## (010)-oriented CdHgZnTe3 surface (space group Imm2, orthorhombic), 9.0-Å-thick slab
HSE06 results
calculated smallest direct gap: 1.910 eV

## wurtzite CuCl
PW91 results
calculated smallest direct gap: 0.961 eV
experiment: CuCl (F-43m): band gap = 3.4 eV (direct)

## (110)-oriented pyrite-type ZnSe2 surface, 6.7-Å-thick slab
GGA-PBE results
calculated smallest direct gap: 0.769 eV

## ordered Hf0.5Zr0.5O2, (010) surface slab, film thickness ~10 Å, plane indexed on the ordered lattice, Se replacing the outermost O atoms
rSCAN results
calculated smallest direct gap: 2.478 eV

## (010)-oriented Ga2Al2P3As surface (space group Cm, monoclinic), 7.8-Å-thick slab
HSE06@PBE results
calculated smallest direct gap: 2.566 eV

## (010)-oriented Ag2S surface (space group Cmcm, orthorhombic), 10.4-Å-thick slab
HSE06@PBE results
calculated smallest direct gap: 2.506 eV
experiment: bulk Ag2S (P21/c): band gap = 1.1 eV (approximate)

## (110)-oriented NaAgO surface (space group F-43m, cubic), 9.9-Å-thick slab
r²SCAN results
remark: doubtful: the gap is so narrow that the bands may be crossed or inverted
calculated smallest direct gap: 0.054 eV

## (100)-oriented InGa2N3 surface (space group Cmc21, orthorhombic), 14.9-Å-thick slab
HSE06@PBE results
calculated smallest direct gap: 2.286 eV

## ordered Sc0.5In0.5N, (010) surface slab, thickness ≈ 8 Å, indexed as {110} in the underlying cubic cell
r²SCAN results
remark: doubtful: the gap is so narrow that the bands may be crossed or inverted
calculated smallest direct gap: 0.121 eV

## rhombohedral BN, nanosheet, 2 monolayers
rev-vdW-DF2 results
calculated smallest direct gap: 4.502 eV
experiment: BN (hexagonal (h-BN), P63/mmc): smallest direct gap = 6.4 eV (film, 300 K, photocurrent spectroscopy)

## (11-20)-oriented CdHgAsI surface (space group R3m, rhombohedral), 4.6-Å-thick slab
GGA-PBE results
calculated smallest direct gap: 2.152 eV

## ZrO2, (001) film, about 8 Å thick
HSE06 results
calculated smallest direct gap: 5.519 eV